Computed values

At the r2SCAN level, Sn<sub>2</sub>ZnIr<sub>2</sub> in Immm shows a per-atom electron population of the occupied Ir(5d) states of 8.3, an occupied Ir 5d band centre relative to E<sub>F</sub> of -3.14 eV, a per-atom electron population of the occupied Zn(3d) states of 10, an occupied Zn 3d band centre relative to E<sub>F</sub> of -7.72 eV, a per-atom electron population of the occupied Sn(5s) states of 1.5 and an occupied Sn 5s band centre relative to E<sub>F</sub> of -8.23 eV.
According to r2SCAN, Pt<sub>2</sub>Rh<sub>5</sub>Mo<sub>2</sub> in C2/m has a reflectance at a wavelength of 450 nm of 70 %, a reflectance at a wavelength of 550 nm of 72 %, a reflectance at a wavelength of 633 nm of 72 % and a reflectance at a wavelength of 650 nm of 72 %.
According to r²SCAN + spin-orbit coupling, C<sub>14</sub>H<sub>4</sub>N<sub>2</sub>O<sub>8</sub>Zn<sub>2</sub> in P4<sub>2</sub>/mnm has a valence-band spin splitting Δ<sub>v</sub> of 0.00 meV, a valence-band spin-splitting coefficient α of 0.00 eV Å, a magnitude of the conduction-band spin splitting of 0.00 meV and a conduction-band spin-splitting coefficient α of 0.00 eV Å.
According to r2SCAN, hexagonal lanthanum trihydroxide has a theoretical smallest valence-to-conduction band separation at the same k-point of 4.29 eV.
At the r2SCAN level, IrRhSe<sub>6</sub> in P-1 shows an E<sub>f</sub> of -0.30 eV/atom.
At the HSE06 level, cubic barium metastannate shows a theoretical smallest valence-to-conduction band separation at the same k-point of 2.95 eV, a theoretical band gap including spin-orbit coupling of 2.51 eV and a theoretical E<sub>g</sub>^dir (with SOC) of 2.90 eV. When it is measured, the smallest direct gap is 3.57 eV (cubic perovskite, single crystal, 300 K, STEM-EELS) and the band gap is 3.15 eV (powder, diffuse reflectance).
According to r²SCAN+rVV10 shifted to the HSE06 gap, HfTl<sub>2</sub>Br<sub>2</sub>Cl<sub>4</sub> in C2/m has a refractive index nearly perpendicular to (100) at a wavelength of 589 nm of 2.09, a real part of the refractive index for E ∥ b at 589 nm of 2.10 and a RI at 589 nm (4° from the c axis) of 2.11.
At the r²SCAN+rVV10 level, C9H11ClFNPd in P-1 shows a DOS effective mass m<sub>d</sub>* of the conduction band of 14 m0, a N<sub>c</sub> at 300 K of 1.3e+21 cm^-3, an energy separation between the two lowest conduction bands of 0.00 eV, a m<sub>h</sub> of 7.4 m0, a hole density-of-states effective mass of 6.4 m0 and a 300 K effective density of valence-band states N<sub>V</sub> of 4e+20 cm^-3.
At the r2SCAN level, the 99Ru Mössbauer spectrum of Ta3WRu2 in Imma shows an average isomer shift relative to Ru metal of -0.03 mm/s.
At the r2SCAN level, Zn<sub>3</sub>Cu<sub>2</sub>Sr<sub>2</sub> in C2/m shows a G of 23.9 GPa, a Young's modulus of elasticity of 62.2 GPa, a Poisson's ratio (μ) of 0.30, a mass density of 5.63 g/cm3, a bulk modulus −V(∂P/∂V) of 51.7 GPa and a universal anisotropy index A^U of 1.2.
At the HSE06 level, AuRhMg in Cm shows a theoretical band gap E<sub>g</sub> of 0.00 eV.
At the r2SCAN level, WNb<sub>7</sub> in I4/mmm shows a CIE 1976 lightness of 79, a CIE a* of 2, a b* of -1 and a chroma (C*<sub>ab</sub>) of 2.
At the r2SCAN level, Al<sub>5</sub>Ag<sub>5</sub>Ca<sub>2</sub> in Amm2 shows a plasma energy of 3.36 eV, a √⟨v_F²⟩ of 5.75 ×10⁵ m/s, a ρλ of 26.6 ×10⁻¹⁶ Ω m², a minimum plasma frequency of 3.20 eV, a max. plasma freq. of 3.50 eV and a resistivity–mean free path product along the best axis of 25.5 ×10⁻¹⁶ Ω m².
According to r2SCAN, Ga<sub>2</sub>ZnSeS<sub>3</sub> in P1 has a Zn-site V<sub>zz</sub> of 0.99 ×10²¹ V/m², a Zn-site field-gradient asymmetry parameter of 0.74, a magnitude of e²qQ/h at the Zn site of 2.91 MHz, a Zn NQR frequency ν<sub>NQR</sub> (highest line) of 0.803 MHz, a Se-site V<sub>zz</sub> of -19.6 ×10²¹ V/m² and a Se-site field-gradient asymmetry parameter of 0.55.
At the r²SCAN + spin-orbit coupling level, Al<sub>2</sub>CdSeS<sub>3</sub> in P1 shows an electronic band gap at the r2SCAN+SOC level of 3.05 eV.
According to r2SCAN, Pd<sub>4</sub>Sr<sub>2</sub>As<sub>3</sub>P in P-4m2 has an imaginary part of the dielectric constant due to interband transitions at 0.5 eV of 68, an imaginary part of the dielectric constant due to interband transitions at 0.75 eV of 44, an imaginary part of the dielectric constant due to interband transitions at 1 eV of 32, an imaginary part of the dielectric constant due to interband transitions at 1.25 eV of 29, an imaginary part of the dielectric constant due to interband transitions at 1.5 eV of 18 and an imaginary part of the dielectric constant due to interband transitions at 2 eV of 7.6.
According to r²SCAN shifted to the HSE06 gap, OsBa<sub>2</sub>O<sub>6</sub> in Fm-3m has a direct contribution to the absorption coefficient at 589 nm of 0.00 per μm and an ideal solar cell efficiency for a 0.5 μm thick absorber with direct absorption only of 10.5 %.
At the r2SCAN level, Ir<sub>2</sub>NiS<sub>4</sub> in Fd-3m shows a magnetic moment of 0.00 Bohr magnetons per atom.
At the r2SCAN level, Co<sub>2</sub>Mn in Cmcm shows a fractional change in magnetic moment per fractional change in volume of 0.46 and a bulk modulus −V(∂P/∂V) of 173 GPa.
According to r²SCAN+rVV10, CaCl2 in P42/mnm has a mean net atomic charge of Ca from Bader analysis of 1.61 e and a mean net atomic charge of Cl from Bader analysis of -0.81 e.
At the r2SCAN level, Pd<sub>3</sub>Lu in Pm-3m shows a G of 57.1 GPa, a Young's modulus of elasticity of 152 GPa, a Poisson's ratio (μ) of 0.33, a mass density of 12.4 g/cm3, a bulk modulus −V(∂P/∂V) of 149 GPa and a universal anisotropy index A^U of 0.99.
According to r2SCAN, Mo<sub>2</sub>EuTlO<sub>8</sub> in P4/nnc has a bulk modulus K of 52 GPa.
At the r²SCAN+rVV10 level, MgCaRaAs<sub>2</sub> in Cmc2<sub>1</sub> shows a minimum Mg–As interatomic distance of 2.65 Å, a minimum Ca–As interatomic distance of 2.97 Å and a minimum Ra–As interatomic distance of 3.43 Å.
At the r2SCAN level, AgPd<sub>4</sub>Sc<sub>3</sub> in R-3m shows a λ<sub>dip</sub> (reflectance) of 460 nm and a reflectance at the dip minimum of 31 %.